- HfTiNbPd in Cmm2: optPBE-vdW density of states within about 0.4 eV of the Fermi level 1.008 states/eV per atom
- MgCdPb2P4 in I-4: HSE calculated smallest direct gap 0.623 eV
- TaNb3V2C3 in P3m1: r²SCAN formation energy -0.58 eV/atom
- SnO in P213: HSE06+BSE refractive index at 589 nm with excitons 3.261 [experimental value: SnO (P4/nmm): refractive index 2.78 (at 589 nm)]
- ordered Ta1.25Nb0.75Pt in I4mm: HSE longitudinal speed of sound in a polycrystal 4.515 km/s, transverse speed of sound in a polycrystal 2.162 km/s, elastic Debye temperature 281.1 K
- CaZnF5 in C2/c: GGA-PBEsol density of states within about 0.4 eV of the Fermi level 0.753 states/eV per atom, shear modulus (Hill average) 23.92 GPa, Young's modulus (Hill average) 64.64 GPa, Poisson's ratio (Hill average) 0.351, longitudinal speed of sound in a polycrystal 5.585 km/s, transverse speed of sound in a polycrystal 2.675 km/s
- NbSi in Pnma: r²SCAN density of states within about 0.2 eV of the Fermi level 0.514 states/eV per atom, energy relative to the Cmcm structure 18.33 meV/atom
- Co3InAl2 in P4/mmm: LDA density of states within about 0.2 eV of the Fermi level 0.476 states/eV per atom
- trigonal Se in P3121, -0.75% uniaxial strain along [1-100]: MS-B86bl calculated smallest direct gap 1.799 eV [experimental value: unstrained Se (P3221): smallest direct gap 1.95 eV (at an unstated temperature)]
- Ti2CuZn in Cmmm: r2SCAN+rVV10 volume 14.8 Å³/atom
- rhombohedral Bi2Te3 in R-3m, -2.4% uniaxial strain along [1-100]: r2SCAN+D3(BJ) calculated smallest direct gap 0.720 eV [experimental value: unstrained Bi2Te3 (R-3m): smallest direct gap 0.18 eV]
- Na2YSbTe4 in P2/m: GGA-PBEsol hole mass (harmonic mean over directions) 0.296 m_e, shear modulus (Hill average) 18.27 GPa, Young's modulus (Hill average) 45.92 GPa, Poisson's ratio (Hill average) 0.257, longitudinal speed of sound in a polycrystal 3.287 km/s
- HfTi2Ru3Al6 in Imm2: GGA-PBEsol shear modulus (Hill average) 50.17 GPa, Young's modulus (Hill average) 136.9 GPa, highest zone-centre vibration of the computed cell 396.4 cm⁻¹, energy of mixing from TiRuAl2 and HfRuAl2 in the F-43m structure 1.287 meV/atom, Poisson's ratio (Hill average) 0.365, longitudinal speed of sound in a polycrystal 5.800 km/s
- ordered Ge0.625Si0.375 in Cm: Tersoff (force field) (remark: without LO-TO splitting) highest zone-center phonon 443 cm-1
- Hg2Zn4S3Se3 in P3m1, +2% uniaxial strain along [0001]: r²SCAN volume 23.4 Å³/atom
- NbMo2Si6 in C222, -2% biaxial strain in the (001) plane: HSE volume 13.1 Å³/atom
- La2ZnSn in Pmm2: HSE lowest optical phonon at the zone centre (negative if imaginary) 27.81 cm⁻¹
- NiAs-type BaO in P63/mmc, +1.2% uniaxial strain along [1-100]: WC calculated smallest direct gap 2.395 eV [experimental value: unstrained BaO (NaCl type, Fm-3m): smallest direct gap 3.98 eV (single crystal, 2 K, direct gap at X point)]
- Cu2CdGeS4 in I-42m: LDA volume 18.9 Å³/atom [experimental value: Cu2CdGeS4 (Pmn21): volume 19.85 Å³/atom (diffraction)]
- TaSn3S4Se4 in P3m1: r2SCAN+D3(BJ) formation energy -0.39 eV/atom
- Co4MnFe3 in Im-3m: LDA density of states within about 0.4 eV of the Fermi level 0.563 states/eV per atom, spin polarisation near the Fermi level -33.03 %, largest spin moment on one atom 3.259 μB
- BaRuF6 in R-3m: optPBE-vdW shear modulus (Hill average) 17.00 GPa, Young's modulus (Hill average) 46.26 GPa, elastic constant C11 87.51 GPa, elastic constant C12 45.01 GPa, elastic constant C13 32.07 GPa, elastic constant C33 104.4 GPa
- TiNbTaC3 in Imm2: GGA-PBEsol bulk modulus 311 GPa
- Na2RuBr6 in R-3: r2SCAN+rVV10 formation energy -1.18 eV/atom